| compound | space group | case | functional | remark | result | observed |
|---|---|---|---|---|---|---|
| cubic lithium iodide | - | biaxially strained by -3% in the (001) plane, cell otherwise fixed | PBEsol | without LO-TO splitting | highest optical phonon frequency at Γ 217 1/cm | LiI (Fm-3m): highest zone-centre phonon = 144 cm⁻¹ (film, far-infrared transmission) |
| hexagonal LiZnC$_{12}$ (lithium zinc carbide) | P6/mmm, hexagonal | - | PBE | - | density of states N(E) averaged over approximately E$_{F}$ ± 0.4 eV 0.133 states/eV per atom; single-crystal elastic constant C11 593.1 GPa; single-crystal elastic constant C12 96.39 GPa; single-crystal elastic constant C13 -0.17 GPa; single-crystal elastic constant C33 2.32 GPa; single-crystal elastic constant C44 0.10 GPa | - |
| ZrCo6Ge6 | P6/mmm | -1.5% biaxial strain in the (0001) plane | r²SCAN | - | density of states N(E) averaged over approximately E$_{F}$ ± 0.4 eV 0.625 states/eV per atom | - |
| PtNiSi2 | Pmc21 | -2% biaxial strain in the (010) plane | LDA | - | lattice parameter along the a axis 3.356 angstrom; b lattice parameter 5.875 angstrom; lattice parameter c 5.233 angstrom; ρ 9.977 g cm⁻³; mean nearest-neighbour distance 2.297 angstrom; shortest Si nearest-neighbour distance 2.272 angstrom | - |
| trigonal ordered AlSe$_{0.25}$S$_{0.75}$ | P$\bar{3}$m1, trigonal | P$\bar{3}$m1 ordered phase, 17% dissimilar pairs | PET-OMat-S+D3(BJ) (machine-learned potential) | - | ΔE$_{f}$ -0.8 eV/atom | - |
| Ga2TeSe | R3m | - | HSEsol | doubtful: the step to a band edge, which was taken from another method's bands, may not hold here | calculated min. direct gap 0.744 eV | GaTe0.5Se0.5 (alloy, monoclinic, C2/m): band gap = 1.8 eV (nanostructure, photoluminescence) |
| zinc-blende aluminum arsenide | - | shear strain of +6.75% between the [110] and [001] directions | HSE06@PBE | - | calculated min. direct gap 2.327 eV | unstrained AlAs (zincblende, F-43m): smallest direct gap = 2.95 eV (300 K) |
| Cu2InGaO4 | P-3m1 | at 12 GPa | PBEsol | - | volume per atom 11 A^3/atom | - |
| orthorhombic TiMoH (titanium molybdenum hydride) | Amm2, orthorhombic | - | PBEsol | - | density of states N(E) averaged over approximately E$_{F}$ ± 0.2 eV 0.666 states/eV per atom; mean Fermi velocity ⟨v$_{F}$⟩ 4.080 10⁵ m/s | - |
| trigonal YGe$_{2}$SbTe$_{5}$ | P3m1, trigonal | P3m1 ordered phase, 40% dissimilar pairs | rVV10 | - | lattice parameter along the a axis 4.328 angstrom; lattice parameter c 17.80 angstrom; ρ 5.718 g cm⁻³; mean nearest-neighbour distance 2.990 angstrom | - |
| tetragonal lanthanum aluminum germanide (LaAlGe) | I4$_{1}$md, tetragonal | - | LDA | - | volume per atom 22 A^3/atom | volume = 23.23 Å³/atom (diffraction) |
| cubic La-Tl compound La$_{3}$Tl | Pm$\bar{3}$m, cubic | biaxially strained by +2.4% in the (001) plane, cell otherwise fixed | PBEsol | - | density of states N(E) averaged over approximately E$_{F}$ ± 0.2 eV 1.388 states/eV per atom; mean Fermi velocity ⟨v$_{F}$⟩ 2.759 10⁵ m/s; energy relative to the unstrained structure 9.815 meV/atom; ⟨σ$_{∥}$⟩ (tension positive) 2.072 GPa | - |
| tetragonal BiCo2NaO4 | P4/nmm | - | r²SCAN | - | net spin moment 0.0 μ_B/atom | - |
| GaNi2Al | Fm-3m | - | PBEsol | - | calculated VBM–CBM gap 0.0 eV | - |
| double perovskite Ba$_{2}$AgO$_{6}$I | - | under an applied pressure of 9 GPa | HSE06 | - | calculated min. direct gap 0.914 eV | - |
| orthorhombic Ga$_{2}$AlAsSb$_{2}$ | Imm2, orthorhombic | shear strain of +4.5% between the [001] and [100] directions | PBE | doubtful: the gap is so narrow that the bands may be crossed or inverted | calculated min. direct gap 0.097 eV | - |